DFT results

With PET-OMAD-S (machine-learned potential), we obtain for zinc-blende BN a formation energy of -1.39 eV/atom. Measurements on it find a formation enthalpy of -266.1 kJ/mol (cubic (c-BN), 298 K).
With DFT (PBEsol), we obtain for Sc2YAlO6 [R3] (remark: doubtful: it includes the strain energy of another functional's geometry) a formation energy of -3.47 eV/atom.
Calculations on Ti$_2$HfBa$_3$O$_9$ [Pmm2] (uniaxial strain ε = +0.8% along [010]) with r2SCAN meta-GGA yield a calculated band gap of 2.57 eV.
With DFT-LDA, we obtain for NdSe [Fm-3m] (on the lattice of NdTe) a mean Fermi velocity of 0.595 10⁵ m/s, a spin polarisation near the Fermi level of 94.65 % and a largest spin moment on one atom of 3.958 μB. When unstrained NdSe (cubic, Fm-3m) is measured, the ordered moment is 1.57 μB (for Nd, 4.2 K).
Calculations on RbLaS2 [R-3m] (+1.6% uniaxial strain along [0001], other dimensions held) with DFT (PBEsol) yield a lowest optical phonon at the zone centre (negative if imaginary) of 64.76 cm⁻¹, a mean electronic relative permittivity of 4.782, a long-wavelength refractive index (mean over directions) of 2.187 and a birefringence (extraordinary less ordinary index) of -0.268.
Calculations on FeCl$_2$ [R-3m] with DFT-LDA yield a volume of 18.2 Å³/atom. Measurements on it find a volume of 21.91 Å³/atom (diffraction).
With r2SCAN meta-GGA, we obtain for CaSrTi2O6 [P4/mmm] a mean electron effective mass of 0.59 m_e.
Calculations on cubic CdTe (uniaxial strain ε = +0.8% along [001]) with PW91 (remark: without LO-TO splitting) yield a highest zone-center phonon frequency of 145 cm-1. In the lab, unstrained CdTe (F-43m) shows a highest zone-centre phonon of 141 cm⁻¹ (Raman scattering).
Calculations on 2H-SiC (biaxial ε$_∥$ = +1.5%, (0001) plane) with r2SCAN meta-GGA yield a volume of 10.6 Å³/atom. Measurements on unstrained SiC (P63mc) find a volume of 10.34 Å³/atom (diffraction).
With DFT (PBEsol), we obtain for A15 OsMo$_3$ (biaxial ε$_∥$ = -1.2%, (001) plane) a volume of 14.9 Å³/atom. In the lab, unstrained OsMo3 (Pm-3n) shows a volume of 15.33 Å³/atom (diffraction).
With DFT (PBEsol), we obtain for K2ZnO2 (potassium zinc oxide) [Immm] a mean electron effective mass of 0.40 m_e.
With HSE06@PBE, we obtain for Zn$_2$Cd$_2$S$_3$Se [P3m1] a calculated smallest direct gap of 1.652 eV.
With DFT (PBEsol), we obtain for PtRhMo$_2$ [Pmm2] (biaxial ε$_∥$ = -1.6%, (100) plane) a longest distance from Mo to its first shell of neighbours of 2.832 Å and a strain normal to the (100) plane of 2.184 %.
With DFT-LDA, we obtain for V$_2$TaN$_3$ [P-6m2] (remark: doubtful) a density of states within about 0.2 eV of the Fermi level of 0.139 states/eV per atom.
With r2SCAN meta-GGA, we obtain for V$_3$B$_4$ [Immm] (biaxial ε$_∥$ = -2%, (010) plane) a density of states within about 0.2 eV of the Fermi level of 0.381 states/eV per atom, an energy relative to the unstrained cell of 15.29 meV/atom and a mean in-plane stress, positive in tension of -14.74 GPa.
Calculations on PdPtNi$_2$ [I4/mmm] with PET-OMat-S (machine-learned potential) (remark: without LO-TO splitting) yield a highest zone-center phonon frequency of 238 cm-1.